Simulation summary

Ta$_{8}$Cr [I4/mmm] by HSE06 → mean atomic volume 17.4 Å³/atom
Ba$_{2}$Al$_{2}$O$_{5}$ [P4/mmm], at 5 GPa by PBEsol → mean atomic volume 12.9 Å³/atom
C$_{8}$H$_{9}$N$_{3}$O$_{2}$S$_{2}$ [P$\bar{1}$] by rVV10 → mean atomic volume 10.0 Å³/atom; vs observed: volume 10.53 Å³/atom (293 K, diffraction)
Zr$_{2}$NbSi$_{2}$ [P4/mbm], under uniaxial strain of -2.4% in the [110] direction by MACE-MPA-0 (machine-learned potential) → mean atomic volume 17.5 Å³/atom
HgO [R3m] by PBEsol → mean atomic volume 17.5 Å³/atom; vs observed: HgO (Imm2): volume 16.13 Å³/atom (diffraction)
Co$_{3}$Ni$_{3}$GeSi$_{5}$ [Pmm2], (001) plane strained biaxially by -0.5% by PBEsol → mean atomic volume 11.3 Å³/atom
PuGe3 [Pm-3m] by SCAN+rVV10 (remark: not the ground state) → mean atomic volume 18.2 Å³/atom
Zr$_{2}$Ir$_{2}$Zn [P4/mbm] by PBEsol → mean atomic volume 17.8 Å³/atom
RhAgF6 [R-3] by WC → mean atomic volume 13.6 Å³/atom
HfSeBr2 [R3m] by LDA (remark: doubtful: it relaxed to a cell whose proportions differ from the given one's by over 8%) → mean atomic volume 26.7 Å³/atom
C$_{38}$H$_{40}$Cl$_{6}$N$_{6}$O$_{2}$S$_{2}$ [P$\bar{1}$], at 1 GPa by LDA (remark: doubtful: the cell isn't fully relaxed) → mean atomic volume 9.3 Å³/atom; vs observed: C38H40Cl6N6O2S2 (P-1) at ambient pressure: volume 11.05 Å³/atom (173 K, diffraction)
Cd$_{2}$CuHgTe$_{4}$ [Pmm2] by PBEsol → mean atomic volume 31.3 Å³/atom